{"formula": "Ti2ZrPb3O9", "sg": "#25", "case": "(001) plane strained biaxially by +1%", "xc": "r²SCAN", "energy relative to the unstrained cell [meV/atom]": 1.428, "mean in-plane stress, positive in tension [GPa]": 1.763}
{"formula": "NbNaN2", "sg": "#166", "case": "under uniaxial strain of +2% in the [1-100] direction", "xc": "r²SCAN", "mean transverse strain [%]": -0.338}
{"formula": "ZrInCN", "sg": "#123", "xc": "SevenNet-0 (machine-learned potential)", "bulk modulus [GPa]": 207}
{"formula": "Ga3InO6", "sg": "#146", "case": "under uniaxial strain of +0.75% in the [0001] direction", "xc": "GLLB-SC", "theoretical smallest direct gap [eV]": 4.277, "experiment": "In0.5Ga1.5O3 (alloy, monoclinic beta-Ga2O3 type (dominant), C2/m): band gap 4.55 eV (film)"}
{"formula": "Hf2CSi", "sg": "#59", "case": "at 3 gigapascals", "xc": "GGA-PBE", "volume [Å³ per atom]": 15.5}
{"formula": "MnMgSeTe", "sg": "#6", "case": "under uniaxial strain of +2% in the [001] direction", "xc": "HSE06", "magnetic moment [μB per atom]": 0.00}
{"formula": "SrNb3C6", "sg": "R3m", "xc": "MACE-MPA-0 (machine-learned potential)", "bulk modulus [GPa]": 158}
{"formula": "MgFeF4", "sg": "Cmmm", "case": "-2.25% uniaxial strain along [001]", "xc": "PET-OMat-S (machine-learned potential)", "volume [Å³ per atom]": 12.0}
{"formula": "GaInTe2", "case": "sheet", "xc": "GGA-PBEsol", "theoretical band gap [eV]": 1.34}
{"formula": "KGe2Br5", "sg": "#140", "xc": "GGA-PBEsol", "remark": "without LO-TO splitting", "highest zone-center phonon [cm⁻¹]": 216}
{"formula": "Pb3Sn2Si3", "sg": "#156", "xc": "SevenNet-l3i5 (machine-learned potential)", "bulk modulus [GPa]": 41}
{"formula": "MoTaW2P4", "sg": "#187", "xc": "MACE-MPA-0 (machine-learned potential)", "volume [Å³ per atom]": 14.5}